Computed values

Task: estimate the PET-OMat-S (machine-learned potential) result for monoclinic BaCa3Zn2N2As2 [Pm, monoclinic].
Answer: volume per atom 22 Å^3/atom

Q: What does GW (G0W0@PBEsol) give for InGaSSe [Pmn21] (-1% biaxial strain in the (001) plane)?
A: The calculated bandgap is 2.1 eV.

Task: estimate the LDA (VWN) result for tetragonal ZrFe2In [P4/mmm, tetragonal].
Answer: calculated bandgap 0.0 eV

Q: What does rVV10 give for triclinic C3H5N9 [P-1, triclinic] (+1% biaxial strain in the (001) plane) (remark: doubtful)?
A: The directional harmonic mean hole mass ⟨1/m_h*⟩⁻¹ is 5.451 m₀.

Task: estimate the mBEEF result for orthorhombic Mn2CoPt2Pd3 [Amm2, orthorhombic].
Answer: average DOS within approximately ±0.2 eV of the Fermi level 0.567 states/eV per atom, spin polarisation near the Fermi level -17.87 % and maximum local spin moment 4.124 μ_B

Q: What does r2SCAN+D3(BJ) give for C6H5FN2S2 [P21/c]?
A: The calculated bandgap is 2.8 eV.

Q: What does LDA give for Sn2Pb2SSe3 [P3m1]?
A: The calculated smallest direct gap is 0.858 eV.

Task: estimate the MS0 result for tetragonal CrRh2Sn [I4/mmm, tetragonal].
Answer: net spin moment 0.0 μB/atom

Q: What does CAM-B3LYP give for Cu2AlInO4 [R-3m]?
A: The calculated bandgap is 5.2 eV.

Task: estimate the PBEsol result for Ba2HgAs2 [Cmc21] (-0.8% biaxial strain in the (001) plane) (remark: doubtful: the gap is so narrow that the bands may be crossed or inverted).
Answer: calculated smallest direct gap 0.104 eV

Q: What does LDA give for orthorhombic Al3In3P2N3Sb [Pmm2, orthorhombic]?
A: The calculated bandgap is 0.0 eV.

Q: What does PET-OMAD-S (machine-learned potential) give for hexagonal RhPdAs [P-62m, hexagonal] (remark: without LO-TO splitting)?
A: The highest Γ-point phonon frequency is 258 cm-1.

Q: What does r2SCAN give for Fr2TeCl6 [Fm-3m]?
A: The directional harmonic mean hole mass ⟨1/m_h*⟩⁻¹ is 2.441 m₀ and the optical transition energy (median) is 7.275 eV.

Task: estimate the PET-OMat-S (machine-learned potential) result for ReNi5Al [P4/mmm] (on the lattice of MnNi5Al).
Answer: G_H 68.47 GPa, Hill-averaged Young's modulus 184.1 GPa, second-order elastic constant C11 263.4 GPa, second-order elastic constant C12 205.8 GPa, second-order elastic constant C13 164.8 GPa and second-order elastic constant C33 211.0 GPa

Task: estimate the r2SCAN result for monoclinic CsK2Cr3Te6 [C2/m, monoclinic] (no spin).
Answer: a 6.536 Å, unit-cell edge length b 11.79 Å, lattice constant c 8.884 Å, theoretical density 5.726 g/cm^3 and mean nearest-neighbor separation 2.840 Å

Q: What does SevenNet-l3i5 (machine-learned potential) give for tetragonal NbRu3 [I4/mmm, tetragonal] (-1.2% uniaxial strain along [001])?
A: The volume per atom is 15 Å^3/atom.

Task: estimate the HSE06+D3(BJ) result for HfTe5 [Cmcm] (-4.5% uniaxial strain along [100]).
Answer: calculated bandgap 0.0 eV
As measured, unstrained HfTe5 (Cmcm) has a band gap of 0.03 eV (single crystal, 185 K, ARPES).

Task: estimate the PBEsol result for orthorhombic SrAu2SnSe4 [I222, orthorhombic] (at 8 GPa) (remark: doubtful: it relaxed to a cell whose proportions differ from the given one's by over 8%).
Answer: volume per atom 22 Å^3/atom

Q: What does MACE-MPA-0 (machine-learned potential) give for tetragonal NaInSnTe4 [I-4, tetragonal]?
A: The minimum optical phonon frequency ω_min at the Γ point (imaginary modes negative) is 42.16 cm-1.

Task: estimate the PBEsol result for monoclinic Sr3V2O8 [C2, monoclinic] (remark: doubtful).
Answer: electron effective mass 2.03 m₀

Task: estimate the PBEsol result for orthorhombic Co2Ni3Cu2Al7 [Amm2, orthorhombic] (-3% biaxial strain in the (010) plane).
Answer: volume per atom 11 Å^3/atom

Task: estimate the HSE06 result for KTlI2 [R-3m] (at 4 GPa).
Answer: relative volume change -17.88 %

Q: What does r2SCAN+D3(BJ) give for triclinic C8H6F3NO [P-1, triclinic] (at 1.5 GPa)?
A: The a is 4.851 Å, the theoretical density is 1.879 g/cm^3, the mean nearest-neighbor separation is 1.176 Å, the shortest F–neighbor distance in the first coordination shell is 1.343 Å and the maximum first-shell bond length around fluorine is 1.355 Å.

Task: estimate the MACE-MPA-0+D3(BJ) (machine-learned potential) result for tetragonal CHN [I4mm, tetragonal] (at 2 GPa).
Answer: volume per atom 10 Å^3/atom